Computed values

crystal & space group & system & experimental value & method & remark & result \\
\hline
WMoS2Se2 & P-6m2 & neutral O interstitial, 36-atom cell & WMoS2Se2 (alloy, P63/mmc): optical gap 1.74 eV (nanostructure, UV-Vis absorbance) & B3LYP & doubtful: the cells may differ in a second way, such as a distortion that only some of them made, so their differences needn't come from the stated change & calculated widest band gap in the vicinity of the Fermi level 1.212 eV; calculated electronic gap between occupied and empty levels 1.212 eV \\
Nb2Ba4O9 & P63/m, #176 & - & - & HSE & - & calculated widest band gap in the vicinity of the Fermi level 5.156 eV; calculated electronic gap between occupied and empty levels 5.156 eV \\
SnHf3O8 & C2/m, #12 & neutral O vacancy (V_O) (site 2 of 3), 36 atoms per supercell & - & HSE & - & calculated widest band gap in the vicinity of the Fermi level 3.214 eV; calculated electronic gap between occupied and empty levels 3.214 eV \\
CdHgZnS3 & P21 & Ag substituting for Hg, 1 in 6 & - & HSE & - & calculated widest band gap in the vicinity of the Fermi level 1.789 eV; calculated electronic gap between occupied and empty levels 0.000 eV \\
Zn2ScSbO6 & R3, #146 & substitutional Bi impurity at the Sb site (Bi_Sb), sublattice concentration 1/4 & - & r²SCAN & - & calculated widest band gap in the vicinity of the Fermi level 2.368 eV; calculated electronic gap between occupied and empty levels 2.368 eV \\
Cd6S5Se & P31m, #157 & - & - & HSE & - & calculated widest band gap in the vicinity of the Fermi level 2.144 eV; calculated electronic gap between occupied and empty levels 2.144 eV \\
chalcopyrite ZnSnAs2 & I-42d & - & band gap 0.7 eV & HSE & - & calculated widest band gap in the vicinity of the Fermi level 0.665 eV; calculated electronic gap between occupied and empty levels 0.665 eV \\
γ-GaSe & R3m & Li substituting for Se (site 2 of 2), 1 in 14 & undoped GaSe (R3m): band gap 2.1 eV (Photoluminescence) & GGA-PBEsol & doubtful: the moment doesn't fit the electron count, so bands are partly filled on this k-mesh & calculated widest band gap in the vicinity of the Fermi level 0.357 eV; calculated electronic gap between occupied and empty levels 0.000 eV \\
Sn3Zr2S7Se3 & P1, #1 & - & - & DFT-LDA & - & calculated widest band gap in the vicinity of the Fermi level 0.677 eV; calculated electronic gap between occupied and empty levels 0.677 eV \\
α-nickel molybdate & - & substitutional As impurity at the Ni site (As_Ni) (site 2 of 2), sublattice concentration 1/4 & undoped NiMoO4 (C2/m): band gap 2.2 eV & HSE & - & calculated widest band gap in the vicinity of the Fermi level 1.635 eV; calculated electronic gap between occupied and empty levels 0.000 eV; cell spin magnetic moment 5 μ_B; maximum spin magnetic moment on a single atom 1.726 μ_B \\
Lu2C3N6 & R32, #155 & substitutional S impurity at the N site (S_N), sublattice concentration 1/24 & - & r²SCAN & doubtful & calculated widest band gap in the vicinity of the Fermi level 1.662 eV \\
LuLaCs2S4 & P-3m1, #164 & substitutional Hf impurity at the La site (Hf_La), sublattice concentration 1/4 & - & HSE & doubtful & calculated widest band gap in the vicinity of the Fermi level 2.439 eV; cell spin magnetic moment 0.500 μ_B; maximum spin magnetic moment on a single atom 0.056 μ_B \\
cobalt metagermanate & C2/c, #15 & neutral Ge antisite on the Co site (Ge_Co) (site 2 of 2), 40 atoms per supercell & - & HSE & - & calculated widest band gap in the vicinity of the Fermi level 2.678 eV; calculated electronic gap between occupied and empty levels 2.678 eV; cell spin magnetic moment 21 μ_B; maximum spin magnetic moment on a single atom 2.705 μ_B \\
ZnHgCdSe3 & P3m1, #156 & neutral Se antisite on the Hg site (Se_Hg) (site 1 of 2), 36 atoms per supercell & - & HSE & - & calculated widest band gap in the vicinity of the Fermi level 1.281 eV; calculated electronic gap between occupied and empty levels 1.281 eV \\
Zn2Hg3SeTe4 & Imm2, #44 & - & - & PBE0 & - & calculated widest band gap in the vicinity of the Fermi level 0.992 eV; calculated electronic gap between occupied and empty levels 0.992 eV \\
TcCl3 & R-3m & - & - & rVV10 & - & calculated widest band gap in the vicinity of the Fermi level 0.604 eV; calculated electronic gap between occupied and empty levels 0.604 eV \\
famatinite-type Ga3InP4 & I-42m, #121 & - & - & HSE & - & calculated widest band gap in the vicinity of the Fermi level 2.263 eV; calculated electronic gap between occupied and empty levels 2.263 eV \\
molybdenum trioxide & Pnna, #52 & - & MoO3 (Pnma): band gap 2.9 eV & HSE & - & calculated widest band gap in the vicinity of the Fermi level 3.068 eV; calculated electronic gap between occupied and empty levels 3.068 eV \\
AlScLu2O6 & C2/m, #12 & neutral Al antisite on the Sc site (Al_Sc), 40 atoms per supercell & - & r²SCAN+D3(BJ)-ATM & - & calculated widest band gap in the vicinity of the Fermi level 4.619 eV; calculated electronic gap between occupied and empty levels 4.619 eV \\
GaIn3Mg2O8 & R-3m, #166 & neutral Mg antisite on the In site (Mg_In), 56 atoms per supercell & - & r²SCAN & - & calculated widest band gap in the vicinity of the Fermi level 2.709 eV; calculated electronic gap between occupied and empty levels 0.000 eV \\
Sr3Ca5LuAs6 & C2/m & far pair & - & HSE & - & calculated widest band gap in the vicinity of the Fermi level 2.166 eV \\
montroydite (mercuric oxide) & - & substitutional Se impurity at the O site (Se_O), sublattice concentration 1/16 & undoped HgO (montroydite, Pnma): band gap 1.9 eV & HSE06+D3(BJ) & - & calculated widest band gap in the vicinity of the Fermi level 2.010 eV; calculated electronic gap between occupied and empty levels 2.010 eV \\
wurtzite-derived beryllium silicon nitride & - & substitutional Se impurity at the Si site (Se_Si), sublattice concentration 1/8 & - & revTPSS & - & calculated widest band gap in the vicinity of the Fermi level 2.852 eV; calculated electronic gap between occupied and empty levels 2.852 eV \\
Al3InAs3Sb & R3m, #160 & neutral In interstitial (In_i), 32 atoms per supercell & - & HSE & - & calculated widest band gap in the vicinity of the Fermi level 0.467 eV; calculated electronic gap between occupied and empty levels 0.000 eV \\
ZnCdSe2 & I-42d, #122 & substitutional S impurity at the Se site (S_Se), sublattice concentration 1/16 & undoped ZnCdSe2 (alloy, F-43m): band gap 2.1 eV (experimental value quoted from Adachi's 2009 compilation) & r²SCAN+D4 & - & calculated widest band gap in the vicinity of the Fermi level 1.388 eV; calculated electronic gap between occupied and empty levels 1.388 eV \\
B-niobium pentoxide & C2/c, #15 & substitutional Y impurity at the Nb site (Y_Nb), 12.5% Y doping & undoped Nb2O5 (amorphous): band gap 3.4 eV & HSE & doubtful: the cells may be in different spin or electronic states, so their differences needn't come from the stated change & calculated widest band gap in the vicinity of the Fermi level 1.633 eV; calculated electronic gap between occupied and empty levels 0.507 eV \\
Al3Ga3ScN7 & Cm, #8 & substitutional Zn impurity at the Al site (Zn_Al) (site 2 of 3), sublattice concentration 1/9 & - & SOGGA & - & calculated widest band gap in the vicinity of the Fermi level 2.442 eV; calculated electronic gap between occupied and empty levels 0.000 eV \\
InGaN2 & P-4m2 & neutral In-on-Ga antisite, 32-atom cell & In0.5Ga0.5N (alloy, wurtzite, P63mc): band gap 1.75 eV (film, 295 K, optical absorption) & GW (G₀W₀@r²SCAN) & - & calculated widest band gap in the vicinity of the Fermi level 1.017 eV; calculated electronic gap between occupied and empty levels 1.017 eV \\
Pb2GeBr6 & P-31m, #162 & - & - & PBE0 & - & calculated widest band gap in the vicinity of the Fermi level 3.885 eV; calculated electronic gap between occupied and empty levels 3.885 eV \\
FrNa2P & Pmmn & - & - & HISS & - & calculated widest band gap in the vicinity of the Fermi level 0.887 eV; calculated electronic gap between occupied and empty levels 0.887 eV \\
RbKAuSb & P21/m & neutral Au-on-K antisite, 32-atom cell & - & HSE & - & calculated widest band gap in the vicinity of the Fermi level 1.480 eV; calculated electronic gap between occupied and empty levels 1.480 eV \\
ScInAl6N8 & P3m1 & neutral O interstitial, 48-atom cell & - & N12-SX & - & calculated widest band gap in the vicinity of the Fermi level 2.799 eV; calculated electronic gap between occupied and empty levels 2.799 eV \\